Simulation summary

Within r²SCAN, Fe2Zn5 (P3m1) is found to have a calculated energy band gap of 0.0 eV.
Within the study of a defect (r²SCAN, against HSE06's band edges), Ga on the Si site (Ga_Si) in CdZnSi2As4 (I-4) is found to have a ΔEf of the defect at midgap under optimal growth conditions for its formation of -0.07 eV and a defect formation energy at mid-gap on the lowest-energy site under the most favorable growth conditions of -0.07 eV.
Na2Pb2S3 (P-3m1) was studied in r²SCAN+rVV10, where its net magnetic moment μ equals 0.0 μB per atom.
A Cd interstitial defect (Cd_i) in MgHgSeS (R3m) was studied in r²SCAN+rVV10, where its Cd-induced change in net cell magnetic moment (one atom added) equals 0.00 μ_B.
Ag4ZrTe4 (P2/m) was studied in r²SCAN+rVV10, where its calculated energy band gap equals 0.0 eV.
Within r²SCAN+U, Sr12Co5SnSi12O42 (P1) is found to have a calculated density of 4.08 g/cm³ and a signed distance to the hull of all other phases (positive above) of 22 meV per atom.
Within HSE06, chalcopyrite LiInSe2 (I-42d) is found to have a calculated energy band gap of 2.6 eV. As measured, LiInSe2 (Pna21) has a band gap of 2.85 eV.
ZrGe2O6 (P-31m) was studied in HSE06, where its average volume per atom equals 10 Å^3/atom.
Within HSEsol, Mg8ZnBe7Te16 (I-4) is found to have a calculated energy band gap of 2.8 eV.
Within r²SCAN+rVV10, the MgHgCd2Te4 (001) surface (I-42m) is found to have an E_surf of 0.5 J m⁻².
BaAu2S2 (I41/amd) was studied in HSE06, where its calculated smallest valence-to-conduction band separation at the same k-point equals 2.49 eV and its calculated band gap including spin-orbit coupling equals 2.35 eV. Experimentally, BaAu2S2 (I41/amd) has a band gap of 2.49 eV and an optical gap of 2.49 eV (at an unstated temperature).
A Ne interstitial defect (Ne_i) in Nb2Te3 (C2/m) was studied in r²SCAN+rVV10, where its ΔV on adding one Ne atom equals 91.0 Å3 and its Ne-induced change in net cell magnetic moment (one atom added) equals 0.00 μ_B.
Within r²SCAN, PbZrO4 (P2/c) is found to have a net magnetic moment μ of 0.0 μB per atom.
CuZnGaS3 (I-42d) was studied in HSE06, where its calculated smallest valence-to-conduction band separation at the same k-point equals 2.31 eV, its calculated band gap including spin-orbit coupling equals 2.31 eV, its calculated density equals 4.23 g/cm³ and its signed distance to the hull of all other phases (positive above) equals 4 meV per atom.
Within r²SCAN, the (13-41) surface of La3Au4 (R-3) is found to have an E_surf of 1.0 J m⁻².
Within r²SCAN, ThRhAl (P-62m) is found to have a bulk elastic modulus of 124 GPa.
Cd2ZnO3 (P-3m1) was studied in HSE06+D3, where its net magnetic moment μ equals 0.0 μB per atom.
Within RPBE, the C15 CaIr2 (311) surface (slab: large) is found to have an O adsorption energy (RPBE) of -1.13 eV, a ΔE_ads(CO) at the RPBE level of -2.81 eV and a difference in adsorption energy (O minus CO) calculated with the RPBE functional of 1.67 eV.
Within r²SCAN+rVV10, the ZnInGeAs3 (010) surface (Cm) is found to have an E_surf of 0.7 J m⁻².
Pt3ZnB (R-3m) was studied in r²SCAN, where its average volume per atom equals 14 Å^3/atom.
Within r²SCAN+rVV10, NaCl·2H2O (P2_1/c) is found to have an average volume per atom of 11 Å^3/atom. In experiments on NaCl·2H2O (P21/c), the volume is 11.85 Å³/atom (diffraction).
the Sc2Hf3N4 (010) surface (C2/m) was studied in r²SCAN, where its E_surf equals 1.6 J m⁻².
Within r²SCAN+U, Cu7InCr8O32 (P-1) is found to have a calculated density of 4.30 g/cm³, a signed distance to the hull of all other phases (positive above) of 14 meV per atom and a Fermi-level density of states of 0.21 per eV per atom.
the C40 chromium disilicide (0001) surface (no spin) was studied in r²SCAN, where its E_surf equals 2.0 J m⁻².
Within r²SCANh, Al32Ge15SiS16 (P-4) is found to have a calculated band gap including spin-orbit coupling of 1.90 eV, a calculated density of 2.97 g/cm³ and a signed distance to the hull of all other phases (positive above) of 43 meV per atom.
The (012) surface of K2MgSiO4 (Pca21) was studied in r²SCAN, where its E_surf equals 0.8 J m⁻².
Within HSE06, NaCa2GeO4F (Pnma) is found to have a net magnetic moment μ of 0.0 μB per atom.
ZnIn2SnSb4 (I-42m) was studied in evGW0, where its calculated energy band gap equals 0.6 eV.
The (001) surface of NiSi3P4 (I-42m) was studied in the study of adsorption in HSE06 (starting from r²SCAN's structures), where its HSE06 adsorption energy of CO equals -1.13 eV.
KCuO (I4/mmm) was studied in r²SCAN, where its net magnetic moment μ equals 0.0 μB per atom.
alpha′-europium orthosilicate was studied in r²SCAN, where its ΔHf equals -3.2 eV per atom.
Within r²SCAN+rVV10, cubic perovskite cesium cadmium bromide is found to have a calculated density of 4.86 g/cm³, a signed distance to the hull of all other phases (positive above) of 18 meV per atom and a cohesion energy of 2.79 eV per atom. When CsCdBr3 (hexagonal, P63/mmc) is measured, the density is 4.77 g/cm³.